DFT results

alpha-titanium in P6₃/mmc was studied in GFN1-xTB (tight binding), where its volume equals 18.2 Å³ per atom. In the lab, it shows a volume of 17.64 Å³/atom (diffraction).
Pd3Bi2AlBr2 in I-4m2 was studied in LDA, where its density of states within about 0.2 eV of the Fermi level equals 0.311 states/eV per atom.
Within PBE, tetragonal MoRuN in I4̄m2 (at 4 GPa) is found to have a volume of 11.7 Å³ per atom.
Within WC, wurtzite aluminium nitride (+1.2% uniaxial strain along [11-20]) is found to have a volume of 10.6 Å³ per atom. Measurements on unstrained AlN (P63mc) find a volume of 10.43 Å³/atom (diffraction).
Within PBE, a 2D sheet of Hf₂TiSe₆ (+2% uniaxial strain in its plane, at right angles to a shortest lattice vector) (remark: doubtful: so small a gap may close between the k-points) is found to have a calculated band gap of 0.03 eV.
Within MS2, cubic La₂FeTiS₆ in Fm3̄m is found to have a calculated band gap of 0.44 eV.
cubic Fe₃Ag in Pm3̄m was studied in PBEsol, where its bulk modulus equals 179 GPa.
orthorhombic Ru₂IrAg in Pmm2 (-0.5% biaxial strain in the (001) plane) was studied in PBEsol, where its density of states within about 0.4 eV of the Fermi level equals 1.127 states/eV per atom, its energy relative to the unstrained cell equals 0.994 meV/atom and its mean in-plane stress, positive in tension equals -2.276 GPa.
Sr2HfSnO6 in Fm-3m (at 3 GPa) was studied in HSE06@PBE, where its calculated smallest direct gap equals 5.996 eV.
Within PBEsol, monoclinic PdAuAg₆In₄ in Cm is found to have a density of 10.86 g/cm³, a mean distance to the nearest neighbour of 2.857 Å, a lattice constant a of 10.11 Å, a lattice constant b of 9.630 Å, a lattice constant c of 5.090 Å and a β of the conventional cell of 119.5 °.
Within PBEsol, hexagonal zirconium(IV) silicate (ZrSiO₄) in P6̄m2 is found to have a lowest optical phonon at the zone centre (negative if imaginary) of 17.29 cm⁻¹, a mean electronic relative permittivity of 2.324, a long-wavelength refractive index (mean over directions) of 1.524 and a birefringence (extraordinary less ordinary index) of 0.007. In the lab, ZrSiO4 (phase not stated) shows an electronic permittivity of 3.8 (refractive index squared). In the lab, ZrSiO4 (zircon, I41/amd) shows a refractive index of 1.923 (at 589 nm, approximate) and a size of the birefringence of 0.059 (at 589 nm, high type).
GaNbC2 in P63mc was studied in PET-OMAD-S (machine-learned potential), where its lowest optical phonon at the zone centre (negative if imaginary) equals 73.93 cm⁻¹.